Calculated properties

[PBEsol] LaFeGe3 (space group I4mm): volume = 18.3 Å³/atom; vs expt.: volume 19.01 Å³/atom (295 K, diffraction)
[PBEsol] orthorhombic AgCu2Al3 (space group Fmm2, #42), +0.8% biaxial strain in the (001) plane: volume = 14.8 Å³/atom
[MACE-MPA-0 (machine-learned potential)] rutile CuF2 (space group P4_2/mnm, #136), +2.4% biaxial strain in the (001) plane: volume = 12.0 Å³/atom; vs expt.: unstrained CuF2 (P21/c): volume 11.57 Å³/atom (diffraction)
[r2SCAN] orthorhombic CoNiGeSi (space group Pmm2, #25): volume = 11.9 Å³/atom
[PET-OMat-S (machine-learned potential)] corundum-type Cr2O3, +1% biaxial strain in the (11-20) plane: volume = 10.4 Å³/atom; vs expt.: unstrained Cr2O3 (R-3c): volume 9.66 Å³/atom (diffraction)
[PET-OMAD-S (machine-learned potential)] tetragonal NbZrSi2O8 (space group I-4m2, #119), -3% biaxial strain in the (110) plane: volume = 10.5 Å³/atom
[PBE] rhombohedral TaSiC2 (space group R3m, #160): volume = 12.4 Å³/atom
[LDA] trigonal SnReS2Se2 (space group P3m1, #156): volume = 20.2 Å³/atom
[GFN1-xTB (tight binding)] chalcopyrite InGaP2, +1.5% biaxial strain in the (001) plane: volume = 24.4 Å³/atom
[PBEsol] Ba2TiTaO6 (space group P4/mmm), -3% biaxial strain in the (001) plane: volume = 12.6 Å³/atom
[PBEsol+U] trigonal Zn2SeTe (space group P3m1, #156): volume = 25.3 Å³/atom
[PBEsol] tetragonal CaHfO2S (space group P4/mmm, #123), at 3 GPa: volume = 16.4 Å³/atom
[PET-OMat-S (machine-learned potential)] trigonal HfSi5C5Sn (space group P3m1, #156): volume = 13.2 Å³/atom
[PET-OMat-S (machine-learned potential)] monoclinic Fe5Ni3 (space group C2, #5), -4.5% uniaxial strain along [010]: volume = 11.3 Å³/atom
[PBEsol] hexagonal VMoN2 (space group P-6m2, #187): volume = 9.1 Å³/atom
[PBEsol] cubic Ba2SnPbO6 (space group Fm-3m, #225), +0.8% biaxial strain in the (110) plane: volume = 15.0 Å³/atom
[PBEsol] trigonal Cu2GaAlO4 (space group P-3m1, #164): volume = 10.4 Å³/atom
[PBE] rock-salt GeTe: volume = 27.0 Å³/atom; vs expt.: volume 26.81 Å³/atom (diffraction)
[PET-MAD-S 1.6 (machine-learned potential)] orthorhombic ZrTi2Zn2Sn2 (space group Fmmm, #69): volume = 18.4 Å³/atom
[rev-vdW-DF2] PbGe2SnTe5 (space group P3m1): volume = 30.3 Å³/atom
[PBE] orthorhombic TiO2 (space group Pnma, #62), -1.5% biaxial strain in the (001) plane: volume = 16.8 Å³/atom; vs expt.: unstrained TiO2 (P42/mnm): volume 10.38 Å³/atom (diffraction)
[PBEsol] monoclinic ZnSnO2 (space group Pm, #6): volume = 14.9 Å³/atom
[PBE] In4AlSb5 (space group R3m): volume = 35.2 Å³/atom
[PBEsol] hexagonal Zn2PI (space group P-6m2, #187): volume = 20.4 Å³/atom